First-principles data

LaH2I (space group R-3m) by PET-OMAD-S+D3(BJ) (machine-learned potential) -> C$_{44}$ 14.78 GPa, isotropic Poisson ratio (VRH) 0.281
Pd1 Ta4 V1 (space group #38), +3% axial strain in the [100] direction by r²SCAN -> d$_{max}$ from Ta to its first coordination shell 3.345 Å, average transverse strain -1.124 %
SnSe2 (space group P63/mmc) by SG4 (remark: doubtful: it includes the strain energy of another functional's geometry) -> ΔE$_f$ -0.2 eV per atom [measured: SnSe2 (P-3m1): formation enthalpy = -124.7 kJ/mol, or -0.4308 eV/atom (298 K)]
Er1 N4 Ti3 (space group #194) by MACE-MPA-0 (machine-learned potential) -> C$_{44}$ 162.7 GPa, isotropic Poisson ratio (VRH) 0.228, polycrystalline longitudinal elastic wave velocity v$_l$ 7.810 km s⁻¹, transverse acoustic velocity v$_T$ in polycrystalline form 4.636 km s⁻¹, Debye temperature derived from elastic moduli 699.0 K
C30H12O4 (space group P-1), at 4 GPa by HSE06+D3 -> d$_{max}$ from H to its first coordination shell 1.081 Å, dilatation ΔV/V -15.41 %
Hf7AlN2 (space group Fm-3m) by WC -> theoretical bandgap energy 0.0 eV
As8SeS5Te6 (space group Pm) by r2SCAN+D3(BJ) -> crystal density 5.261 g/cm^3, mean NN distance 2.502 Å, length of lattice vector a 6.852 Å, unit-cell parameter b 3.847 Å, c 19.41 Å, cell angle beta (conventional cell) 98.28 deg
CsCl-type FeSi, -0.5% axial strain in the [001] direction by HSE06 -> theoretical bandgap energy 0.0 eV [measured: unstrained FeSi (cubic B20, P213): band gap = 0.07 eV (single crystal, infrared reflectivity)]